DFT results

With PBEsol, we obtain for Sc$_{5}$InN$_{6}$ in P2/m a unit-cell parameter a of 5.508 Å, a unit-cell parameter b of 3.185 Å and a lattice constant c of 7.778 Å.
With r²SCAN, we obtain for tin incorporated on the gallium sublattice (SnGa) in zinc-blende gallium monophosphide in F$\bar{4}$3m (1 in every 16 substituted) a unit-cell parameter a of 5.479 Å, an average of the 4 shortest interatomic distances from the doping site of 2.522 Å and a relative change in volume per atom of 1.674 %.
With r2SCAN+rVV10, we obtain for a neutral W vacancy in WAl5 in P6322 (48-atom cell, W-rich) (remark: doubtful: it includes the strain energy of another functional's geometry) a formation energy of 2.91 eV.
Calculations on FeCoNi$_{2}$ in Pmm2 with PET-OMat-S (machine-learned potential) (remark: without LO-TO splitting) yield a highest-frequency Γ mode without LO–TO splitting of 273 cm-1.
With HSE06@PBE, we obtain for a lithium metaborate(010) slab in P2$_{1}$/c (slab thickness = 10.9 Å) an E$_{vac}$ − E$_{CBM}$ of 0.87 eV.
With r²SCAN, we obtain for Ba$_{2}$PCl in R$\bar{3}$m (remark: doubtful: it includes the strain energy of another functional's geometry) a formation energy of -1.94 eV/atom.
Calculations on alpha-trisilicon tetranitride with revPBE yield a calculated max. energy gap near E$_{F}$ of 4.717 eV and a calculated gap between the highest occupied and lowest unoccupied levels of 4.717 eV. As measured, it has an optical gap of 5.6 eV (powder, diffuse reflectance edge).
Calculations on a 2D sheet of gallium monoselenide with HSE03 yield an E$_{vac}$ − E$_{CBM}$ of 3.72 eV.